rVV10 gives Hf2ZrS3Te3 (P3m1, No. 156) an elastic stiffness c33 of 41.43 GPa, an elastic stiffness c44 of 10.53 GPa and a ν_VRH of 0.248.
PET-OMAD-S (machine-learned potential) gives In4C2SSe (I-4) an elastic stiffness c44 of 50.76 GPa, a ν_VRH of 0.301, a longitudinal sound speed in the polycrystalline material of 4.636 km/s, a polycrystalline shear wave velocity of 2.474 km/s and a θD^el of 297.5 K.
v2-sregTM predicts that Fe4Ag5 (I4/mmm, No. 139) (using the Fe4Pt5 cell parameters) has a magnetization M of 1.19 μB per atom.
PBEsol gives zircon-type HfSiO4 a theoretical energy gap of 5.38 eV. Experiment gives HfSiO4 (amorphous) a band gap of 6.0 eV.
vdW-DF-C09 gives ScIrRh6 (Fm-3m, No. 225) a theoretical energy gap of 0.00 eV.
PET-OMAD-S (machine-learned potential) predicts that Bi2Se2Te (Immm, No. 71) has an average volume per atom of 33.7 Å3/atom. When Bi2Se2Te (R-3m) is measured, the volume is 29.43 Å³/atom (diffraction).
r2SCAN predicts that KLi2As (Pmmn, No. 59) has a formation energy of -0.72 eV atom⁻¹.
HSE06 predicts that CdGa2Se4 (P-42m, No. 111) has a theoretical energy gap of 1.96 eV. In experiments on CdGa2Se4 (I-4), the band gap is 2.43 eV.